Computed values

At the DFT-PBEsol level, CoAlGe (Pnma, orthorhombic) shows an E_f of -0.4 eV atom⁻¹. At the DFT-r2SCAN level, chalcopyrite ZnSiAs2 (I-42d) shows an orientationally averaged effective hole mass (harmonic average) of 0.193 m₀. At the DFT-r2SCAN level, UAuSn (P6₃/mmc, hexagonal) shows an E_f of -0.4 eV atom⁻¹. According to DFT-PBEsol, Au₂InSn (P6̄m2, hexagonal) (1 + 1 superlattice) has an average DOS within approximately ±0.4 eV of the Fermi level of 0.330 states/eV per atom, a Voigt–Reuss–Hill shear modulus of 22.58 GPa, a polycrystalline Young's modulus (Hill) of 62.60 GPa, a frequency of the highest optical mode at Γ in the computed cell of 155.5 cm^-1, a ν_VRH of 0.387 and a longitudinal acoustic velocity (polycrystalline average) of 3.213 km s⁻¹. According to rev-vdW-DF2, Ge₄SeSTe₂ (Pm, monoclinic) (1 + 1 superlattice) (remark: doubtful: the gap is so narrow that the bands may be inverted) has an orientationally averaged effective hole mass (harmonic average) of 0.347 m₀. At the DFT-r2SCAN level, VCoSi₂ (P4/nmm, tetragonal) shows a ρ of 5.683 g/cm^3, an average distance from each atom to its closest neighbor of 2.386 angstrom, a unit-cell parameter a of 3.514 angstrom, a unit cell dimension c of 7.856 angstrom and an average nearest-neighbor distance around Si (CN = 4) of 2.367 angstrom. At the rVV10 level, PdTe2 (P-3m1) shows an average DOS within approximately ±0.4 eV of the Fermi level of 0.532 states/eV per atom, a Voigt–Reuss–Hill shear modulus of 21.79 GPa, a polycrystalline Young's modulus (Hill) of 57.84 GPa, an elastic stiffness c11 of 105.2 GPa, an elastic stiffness c12 of 44.37 GPa and an elastic stiffness c13 of 38.43 GPa. According to rev-vdW-DF2, NbTe2 (P-6m2) has an average DOS within approximately ±0.4 eV of the Fermi level of 0.778 states/eV per atom. At the MACE-MPA-0 (machine-learned potential) level, ScCoZn (Imma, orthorhombic) shows an E_f of -0.3 eV atom⁻¹. At the DFT-r2SCAN level, LaNbO₄ (Cmc2₁, orthorhombic) shows an atomic volume of 14 A^3/atom. Experiment gives LaNbO4 (C2/c) a volume of 13.95 Å³/atom (diffraction). At the MACE-MPA-0 (machine-learned potential) level, LaRu₂AsSi (I4mm, tetragonal) shows a Voigt–Reuss–Hill shear modulus of 73.21 GPa, a polycrystalline Young's modulus (Hill) of 184.9 GPa, an elastic stiffness c11 of 226.6 GPa, an elastic stiffness c12 of 98.83 GPa, an elastic stiffness c13 of 86.19 GPa and an elastic stiffness c33 of 182.1 GPa. According to DFT-PBEsol, Cu₃FeS₄ (P4̄3m, cubic) has a net spin moment of 0.4 μB per atom. According to PET-OMat-S (machine-learned potential), MnCo3Al2Ga2 (P4/mmm) (4 + 4 superlattice) has a Voigt–Reuss–Hill shear modulus of 74.93 GPa, a polycrystalline Young's modulus (Hill) of 194.0 GPa, an elastic stiffness c11 of 257.2 GPa, an elastic stiffness c12 of 102.6 GPa, an elastic stiffness c13 of 135.3 GPa and an elastic stiffness c33 of 171.9 GPa. At the DFT (LDA) level, NbS (P6̄m2, hexagonal) shows an E_f of -1.2 eV atom⁻¹. According to DFT-r2SCAN, V2Pd (P4/nmm) has an E_f of -0.2 eV atom⁻¹. At the DFT-PBEsol level, MoWSiGe₃ (Amm2, orthorhombic) (1 + 1 superlattice) shows a bulk elastic modulus of 195 GPa. At the HSE06+D3 level, a nanosheet of Te₂As₂S (two layers, parallel, Te over Te) shows a computed smallest direct gap of 1.322 eV and a bilayer E_bind per unit area of 0.179 J m-2. At the PET-MAD-S 1.6 (machine-learned potential) level, SrPdAu₄ (P6̄m2, hexagonal) shows a bulk elastic modulus of 101 GPa. At the MGGAC level, Eu2Zn4Si3Ge (Amm2) shows a net spin moment of 1.4 μB per atom. At the CAM-B3LYP level, K6OSeS (P-3m1) (2 + 2 superlattice) shows a computed band-gap energy of 5.7 eV. At the DFT-HSE06 level, Sn₂Ge₂SPoTe₂ (Fmm2, orthorhombic) (1 + 1 superlattice) (remark: doubtful: it includes the strain energy of another functional's geometry) shows an E_f of -0.1 eV atom⁻¹. At the MS-PBEl level, Zr₂SiGe (Pmc2₁, orthorhombic) (1 + 1 superlattice) shows a computed band-gap energy of 0.0 eV. According to DFT-PBEsol, TaIr2Co (Ama2) has an atomic volume of 14 A^3/atom. According to DFT-PBEsol, Y₄N (C2/c, monoclinic) has an atomic volume of 27 A^3/atom.